Simulation summary

Li2O (P-62m); DFT-r2SCAN; total magnetic moment per atom: 0.00 μB/atom
Na2ZrSe3 (sodium zirconium selenide) (#12); DFT-r2SCAN; total magnetic moment per atom: 0.00 μB/atom
WSi2 (tungsten silicide) (#194), spin-unpolarized; DFT-r2SCAN; average volume per atom: 13.0 Å³/atom; vs experimental value: WSi2 (I4/mmm): volume = 13.48 Å³/atom (diffraction)
Hf3Pd2Si3 (hafnium palladium silicide) (#63); DFT-PBE; average volume per atom: 16.7 Å³/atom
AsF3 (#160); rev-vdW-DF2; magnitude of the lattice energy: 45.4 kJ/mol
CrTiN2 (chromium titanium nitride) (#166); DFT-PBE; density ρ: 5.79 g/cm3; energy relative to competing phases: 42 meV per atom; atomization energy per atom: 6.06 eV atom⁻¹; electronic DOS g(E_F): 0.26 per eV per atom
LiFe6PdN2 (P42/mmc); DFT-r2SCAN; largest atom-resolved magnetic moment: 3.06 μ_B; spontaneous magnetization: 1.78 T; magnitude of the spin polarisation P at the Fermi energy: 71 %; energy gain of the FM state over the most stable alternative spin configuration: 47.5 meV per magnetic atom
Ni3PdS4 (nickel palladium sulfide) (#84), compare: mixture; RPBE; volume V from the Hammer–Hansen–Nørskov functional (RPBE): 15.85 Å³/atom; E_form (GGA-RPBE): -0.209 eV atom⁻¹